| Crystal | Symmetry | Case | Theory | Remark | Atomic volume [Å³/atom] | expt. |
|---|---|---|---|---|---|---|
| CaIr2SiSn | I4mm | - | DFT (r2SCAN) | - | 19 | - |
| TiSiC2 | Pmc21 | - | DFT (r2SCAN) | - | 11 | - |
| La3Pt6CuAu2 | C2/m | - | DFT (r2SCAN) | - | 19 | - |
| LiKO | F-43m | - | DFT (PBEsol) | - | 16 | - |
| Pt2TiO6 | P-31m | - | DFT (r2SCAN) | - | 11 | - |
| ordered MgPbP0.5As1.5 | C2 | - | DFT (r2SCAN) | - | 29 | - |
| Nb2Ba2O7 | C2/m | - | DFT (LDA) | - | 19 | - |
| ordered Al0.4In0.2Ga0.4As | Cm | - | PET-OMAD-S+D3(BJ) (machine-learned potential) | - | 23 | - |
| Ag2As | P4/nmm | - | DFT (r2SCAN) | - | 19 | - |
| AuCs | P-6m2 | - | hybrid DFT (HSE06) | - | 51 | AuCs (Pm-3m): volume 38.71 Å³/atom (diffraction) |
| CuAgY2 | P4/mmm | - | DFT (LDA) | - | 21 | - |
| ordered NbNiSi0.25Ge0.75 | I4mm | uniaxial [110] strain of +1.5% | SevenNet-0 (machine-learned potential) | - | 14 | - |
| ordered Al0.25In0.5Ga0.25P0.25Sb0.75 | Pm | - | HISS+SOC | - | 29 | - |
| PdTa | P4/nmm | uniaxial [100] strain of +1.6% | DFT (r2SCAN) | - | 16 | - |
| AgNiPt8 | P2/m | - | EAM (force field) | - | 15 | - |
| Ir2Mo5Ta | P-4m2 | - | DFT (r2SCAN) | - | 16 | - |
| GaKPo2 | I4/mcm | - | hybrid DFT (HSE06) | - | 35 | - |
| NiYC2 | Amm2 | - | vdW-DF3-opt1 | - | 12 | - |
| MgZn2S3 | Immm | - | hybrid DFT (HSE06) | - | 17 | - |
| CdAgCaSi2 | I-4m2 | - | DFT (r2SCAN) | - | 20 | - |
| TiAl7 | Fm-3m | - | rSCAN | - | 16 | - |
| Pt3STe3Se2 | R3 | - | optB88-vdW | - | 24 | - |
| ordered In0.75Ga0.25Se0.75S0.25 | R3m | external pressure of 1 GPa | r2SCAN+D3(BJ) | - | 27 | - |
| B3N2P | Imm2 | (100)-plane biaxial strain: +2.4% | MACE-MPA-0 (machine-learned potential) | doubtful: it relaxed to a cell whose proportions differ from the given one's by over 8% | 8 | - |
| GaFe | Cmcm | - | DFT (r2SCAN) | not the ground state | 13 | GaFe (R-3m): volume 13.33 Å³/atom (diffraction) |
| KLiCdO2 | C2/m | - | DFT (r2SCAN) | - | 15 | - |
| γ-H4NBr | P4/nmm | uniaxial [100] strain of +1.5% | DFT (LDA) | - | 10 | unstrained H4NBr (P4/nmm): volume 11.70 Å³/atom (diffraction) |
| RhWV2 | P4/mmm | - | vdW-DF-cx | - | 14 | - |
| SrCaIn4O8 | F-43m | - | MACE-MPA-0 (machine-learned potential) | - | 15 | - |
| SnCdCuAgSeS3 | P1 | (010)-plane biaxial strain: -1.5% | DFT (LDA) | - | 22 | - |
| AuBaSi3 | I4mm | - | hybrid DFT (HSE06) | - | 20 | - |
| HfGe | Cmcm | - | DFT (r2SCAN) | - | 18 | - |